Compound  Space group  Case  Method  Remark  Result  experiment
PbSnSe₂  #123  in the unit cell of PbSnS₂  LDA  -  theoretical energy band gap 0.0 eV  -
C₂₀H₁₀F₈O₄  #2  -  r²SCAN+D3(BJ)  -  theoretical minimum direct band gap 2.650 eV  -
V₂FeGa  #40  -  PBEsol  -  average volume per atom 12 Å³/atom  -
BaMgAg₂Au₃  #5  -  PBEsol  -  average volume per atom 21 Å³/atom  -
L12 TiPd₃  -  +2.4% biaxial strain in (111), no Poisson relaxation  PBEsol  -  lowest zone-centre optic mode frequency (negative when imaginary) 117.2 1/cm  -
Li₁₂As₂BiP  #44  uniaxially strained by -1.2% along [010]  r²SCAN+D4  doubtful  harmonic mean of the directional hole effective masses 0.424 mₑ  -
SmAuO3  Pm-3m  -  PET-OMat-S (machine-learned potential)  -  lowest zone-centre optic mode frequency (negative when imaginary) -193.3 1/cm  -
BaCaMnO₄  #107  uniaxially strained by +1% along [001]  PBEsol  -  magnetic moment per atom 0.0 Bohr magnetons per atom  -
C₂₈H₂₄N₂O₄S₄  #2  under 0.5 GPa  HSE06+D3(BJ)  -  average volume per atom 10 Å³/atom  C28H24N2O4S4 (P-1) at ambient pressure: volume = 10.78 Å³/atom (296 K, diffraction)
Ga₄AlAsP₄  #44  sheared by +2.25% between the [100] and [010] axes  SCAN+rVV10  doubtful  electron band mass 0.37 mₑ  -
C₁₂H₁₂Br₂Cl₂CuN₂  #2  -  HSE06+D3(BJ)  -  average volume per atom 12 Å³/atom  volume = 12.40 Å³/atom (111 K, diffraction)
TiMo2Mn  F-43m  -  PET-OMat-S (machine-learned potential)  -  lowest zone-centre optic mode frequency (negative when imaginary) 218.3 1/cm  -
Cu₂ZnSnS₂Se₂  #5  -  M06-HF  -  theoretical energy band gap 6.4 eV  -
FeNi4Zn2Sn  P4/mmm  -  PBEsol+SOC  not the ground state  N(E) within ~0.2 eV of EF 0.750 states/eV per atom; largest on-site spin moment 2.779 Bohr magnetons; maximum absolute m_orb over all atomic sites 0.080 Bohr magnetons  -
CaMg₂BN₃  #139  -  r2SCAN  -  bulk modulus B 107 GPa  -
Sc2Ru3Co  R-3m  -  LDA  -  formation energy from the elements -0.4 eV atom⁻¹  -
Cd6S5Se  C222  -  Stillinger-Weber (force field)  -  average volume per atom 25 Å³/atom  -
Ge₃Bi₂Te₆  #166  -  HSE06  -  theoretical minimum direct band gap 1.013 eV  band gap = 0.24 eV (0 K, intrinsic conductivity against temperature)
Ti₅Co₂  #15  uniaxially strained by -2% along [010]  PET-OMat-S (machine-learned potential)  -  average volume per atom 15 Å³/atom  -
In₅P₄Sb  #119  uniaxially strained by -1.5% along [001]  PET-MAD-S 1.6 (machine-learned potential)  -  average volume per atom 27 Å³/atom  -
La₃Y₂LuO₉  #156  -  HSE12s  -  theoretical minimum direct band gap 5.338 eV  -
Hf₄Mo  #166  -  WC  -  average volume per atom 20 Å³/atom  -
AlSiO₃  #162  uniaxially strained by -1% along [11̄00]  TASK  -  theoretical energy band gap 6.9 eV  -
CdCN₂  #166  -  LDA  -  average volume per atom 13 Å³/atom  volume = 13.10 Å³/atom (diffraction)